{"formula": "Ba2GeS2Se2", "sg": "P21/m, No. 11", "xc": "r2SCAN meta-GGA", "static k value": 12.1}
{"formula": "CoMnSe4Zn2", "sg": "P-42m, No. 111", "xc": "r2SCAN meta-GGA", "average bond length from Zn to its 4 closest atoms [Å]": 2.507}
{"formula": "aluminum diboride (AlB2)", "sg": "P6/mmm, No. 191", "xc": "HSE06 hybrid DFT", "near-Fermi-level density of states (DOS, window half-width ≈ 0.2 eV) [states/eV per atom]": 0.106}
{"formula": "ordered Ag2ZnIn0.5Ga0.5", "sg": "Cmmm, No. 65", "xc": "HSE06 hybrid DFT", "remark": "without LO-TO splitting", "highest Γ-point phonon frequency [cm⁻¹]": 163}
{"formula": "AlRuTa", "sg": "I4mm, No. 107", "case": "cell parameters taken from MoRuAl", "xc": "r2SCAN meta-GGA", "ρ_ab (phonon-limited, 300 K) [micro-ohm cm]": 57.43, "phonon resistivity ρ_ph parallel to c at T = 300 K [micro-ohm cm]": 47.14, "e-ph coupling constant": 0.820, "electronic mean free path ℓ at 300 K [nm]": 3.288}
{"formula": "ordered NaInSi0.5Ge1.5O6", "sg": "P1, No. 1", "xc": "SevenNet-0 (machine-learned potential)", "E_f [eV/atom]": -1.92}
{"formula": "Mn3Al2Sn", "sg": "P-3m1", "xc": "r2SCAN meta-GGA", "computed VBM–CBM gap [eV]": 0.00}
{"formula": "Ag5In", "sg": "P-62m, No. 189", "xc": "r2SCAN meta-GGA", "min. optical phonon freq. at Γ (imag. as negative) [cm⁻¹]": 65.49}
{"formula": "NiCu", "sg": "P-6m2", "xc": "GGA-PBEsol", "ρ_ab (phonon-limited, 300 K) [micro-ohm cm]": 3.707, "phonon resistivity ρ_ph parallel to c at T = 300 K [micro-ohm cm]": 4.863, "e-ph coupling constant": 0.123, "electronic mean free path ℓ at 300 K [nm]": 18.29}
{"formula": "scandium tantalate (ScTaO4)", "sg": "I41md, No. 109", "xc": "r2SCAN meta-GGA", "mean atomic volume [Å3/atom]": 11.9}
{"formula": "Ge5Mg", "sg": "P-62m, No. 189", "xc": "TM", "mean atomic volume [Å3/atom]": 17.8}
{"formula": "SiSSe", "sg": "Ima2", "case": "+2% biaxial strain in the (010) plane", "xc": "PET-OMAD-S+D3(BJ) (machine-learned potential)", "remark": "doubtful: it relaxed to a cell whose proportions differ from the given one's by over 8%", "mean atomic volume [Å3/atom]": 23.8}
{"formula": "Cs2PdH6", "sg": "Fm-3m", "xc": "MACE-MPA-0 (machine-learned potential)", "remark": "without LO-TO splitting", "highest Γ-point phonon frequency [cm⁻¹]": 1980}
{"formula": "Al2NTi6", "sg": "Fm-3m, No. 225", "xc": "PBEsol+DMFT", "computed VBM–CBM gap [eV]": 0.00}
{"formula": "Mo5Si4Ti", "sg": "P4/mmm, No. 123", "xc": "DFT-LDA", "computed VBM–CBM gap [eV]": 0.00}
{"formula": "Ti6O", "sg": "P-31m", "case": "+1% uniaxial strain along [11-20]", "xc": "HSE06 hybrid DFT", "near-Fermi-level density of states (DOS, window half-width ≈ 0.2 eV) [states/eV per atom]": 0.454, "strain-induced change in total energy [meV/atom]": 0.938, "axial stress under uniaxial loading (tensile positive) [GPa]": 2.011}
{"formula": "Zr6Ti4ZnAg", "sg": "I4/mmm", "xc": "r2SCAN meta-GGA", "density [g/cm3]": 6.306, "average nearest-neighbor distance ⟨d_NN⟩ [Å]": 3.016, "a-axis length [Å]": 4.359, "c [Å]": 25.27, "mean Zn-site bond distance (CN = 12) [Å]": 3.038}
{"formula": "BaLi2O4Sn", "sg": "I-42m, No. 121", "xc": "DD-RSH-CAM", "computed smallest valence-to-conduction band gap at the same k-point [eV]": 6.165}
{"formula": "manganese aluminum germanide (MnAlGe)", "sg": "I4mm, No. 107", "xc": "HISS", "mean atomic volume [Å3/atom]": 12.4, "experiment": "MnAlGe (P4/nmm): volume = 15.15 Å³/atom (diffraction)"}
{"formula": "Bi3In4P", "sg": "P-43m, No. 215", "xc": "DFT-LDA", "E_f [eV/atom]": 0.01}
{"formula": "Al4CoIrNi2", "sg": "Pmmm, No. 47", "xc": "SevenNet-l3i5 (machine-learned potential)", "E_f [eV/atom]": -0.73}
{"formula": "La4O12Si2Y", "sg": "Cm, No. 8", "xc": "r2SCAN meta-GGA", "average bond length from Y to its 6 closest atoms [Å]": 2.322, "average bond length from La to its 6 closest atoms [Å]": 2.438}
{"formula": "AsCa2La4NSn2", "sg": "I4/mmm, No. 139", "xc": "SevenNet-l3i5 (machine-learned potential)", "E_f [eV/atom]": -0.91}
{"formula": "Al3As3InN", "sg": "Pm, No. 6", "xc": "HSE06 hybrid DFT", "computed VBM–CBM gap [eV]": 0.00}